Calculated properties

Ta3W3Cr2 (Immm); MACE-MPA-0 (machine-learned potential); lowest optical-branch frequency at the BZ center (negative for an imaginary mode): 90.12 cm^-1
Ir12Co2Ni (I4/m), +0.8% biaxial strain in the (001) plane; r²SCAN (remark: doubtful); atomic volume: 13.8 Å^3/atom
PtAl4Ga (P4/mmm), with the lattice vectors of PtAl4Si; HSE; theoretical energy band gap: 0.00 eV
InAl3Sb3As (P3m1); MACE-MPA-0 (machine-learned potential); atomic volume: 29.6 Å^3/atom
Na5NpO6 (C2/m), +1.5% (100) biaxial strain; PET-OMat-S+D3(BJ) (machine-learned potential); atomic volume: 13.0 Å^3/atom; vs experiment: unstrained Na5NpO6 (C2/m): volume = 13.07 Å³/atom (298 K, diffraction)
Li2CdPbO4 (Imma), ordered, space group Imma, 46% unlike pairs; SevenNet-l3i5 (machine-learned potential); formation enthalpy: -1.30 eV/atom
RhAg3Pd2 (P4/mmm); MACE-MPA-0 (machine-learned potential); formation enthalpy: 0.10 eV/atom
UNiP2 (P4/nmm); BEEF-vdW (remark: doubtful); formation enthalpy: -0.83 eV/atom
K4Au2PBi (Amm2), uniaxial strain ε = -2% along [100]; HSE; effective mass of electrons: 0.34 mₑ
TiIrCoCu (F-43m); MACE-MPA-0 (machine-learned potential); G_VRH: 44.62 GPa; Young's modulus E in the Hill approximation: 124.6 GPa; c11: 215.1 GPa; c12: 192.5 GPa; c44: 101.0 GPa; Poisson's ratio from the Hill-averaged bulk and shear moduli: 0.396
PtAg3Cu4 (Pmm2), +1.5% biaxial strain in the (010) plane; EAM (force field); atomic volume: 14.5 Å^3/atom
CS2 (Pbcn); HSE06+D3; lattice parameter along the a axis: 6.096 Å; unit cell dimension b: 8.017 Å; c-axis lattice parameter: 7.448 Å; density: 1.389 g cm⁻³; mean nearest-neighbour distance: 1.542 Å; vs experiment: CS2 (Cmce): density = 1.554 g/cm³
Cs4AuH3 (Fmmm), Fmmm-ordered; TPSSh (remark: doubtful: it includes the strain energy of another functional's geometry); ΔE relative to the Pmmm configuration: 1.899 meV per atom
NbAlF3 (Pm-3m); rev-vdW-DF2 (remark: doubtful: it includes the strain energy of another functional's geometry); formation enthalpy: -1.56 eV/atom
SrRhGaO6 (P312); PET-OMat-S (machine-learned potential); G_VRH: 32.33 GPa; Young's modulus E in the Hill approximation: 85.67 GPa; c11: 167.2 GPa; c12: 92.39 GPa; c13: 46.21 GPa; c33: 89.93 GPa
CrRuGa (P3m1); GGA-PBEsol (remark: doubtful); density of electronic states g(E) within roughly 0.2 eV on either side of the Fermi level: 0.862 states/eV per atom; spin polarization around the Fermi energy: -50.97 %; G_VRH: 69.21 GPa; Young's modulus E in the Hill approximation: 186.4 GPa; c11: 324.8 GPa; c12: 158.1 GPa
WTa5Ag2 (P-4m2); r²SCAN; density of electronic states g(E) within roughly 0.2 eV on either side of the Fermi level: 1.339 states/eV per atom; G_VRH: 51.24 GPa; Young's modulus E in the Hill approximation: 141.8 GPa; c11: 369.9 GPa; c12: 118.0 GPa; c13: 118.1 GPa
Y3Sc3AsSe5 (Cm), on the lattice of Y3Sc3AsS5; DFT-LDA; density of electronic states g(E) within roughly 0.4 eV on either side of the Fermi level: 0.441 states/eV per atom
TiPdTe4 (Cm); rev-vdW-DF2; atomic volume: 26.0 Å^3/atom
benitoite-type BaSi4O9; LAK (remark: doubtful: it includes the strain energy of another functional's geometry); formation enthalpy: -3.13 eV/atom
MoRuCo (P63/mmc), uniaxial strain ε = +2.25% along [1-100]; HSE; density of electronic states g(E) within roughly 0.2 eV on either side of the Fermi level: 0.354 states/eV per atom
RbBiS2 (R3m); HSE; atomic volume: 28.9 Å^3/atom
MgPbSSe (P-6m2), +1.6% (0001) biaxial strain; GW (G0W0 from PBE); theoretical direct band gap: 1.219 eV
Pb4SbAsBr2 (I-4m2); SOGGA; atomic volume: 30.8 Å^3/atom
SrAg2Te2 (I4/mmm); HSE; formation enthalpy: -0.82 eV/atom
C10H14FeN4O12 (P-1), at 2 GPa; HSE; theoretical energy band gap: 1.69 eV
GdSn3 (P4/mmm), -1.5% strain along the [110] axis, no transverse cell relaxation; r²SCAN; density of electronic states g(E) within roughly 0.4 eV on either side of the Fermi level: 0.494 states/eV per atom; largest atomic spin magnetic moment: 7.179 μ_B; strain energy: 1.870 meV per atom; stress along the uniaxial loading direction (positive for tension): -1.532 GPa
Zr2HfS4Se2 (Cm); rev-vdW-DF2; atomic volume: 23.2 Å^3/atom
Nb2SB (P63/mmc); GGA-PBEsol; formation enthalpy: -0.98 eV/atom
MnZn2InN (P4/mmm); r²SCAN; theoretical energy band gap: 0.00 eV
MoIr3 (I4/mmm); r²SCAN; atomic volume: 14.5 Å^3/atom; vs experiment: MoIr3 (P63/mmc): volume = 14.29 Å³/atom (diffraction)
C10H4Bi2S2 (P21/c); r²SCAN+D3(BJ); shortest S–neighbor distance in the first coordination shell: 1.707 Å; d_max from S to its first coordination shell: 1.742 Å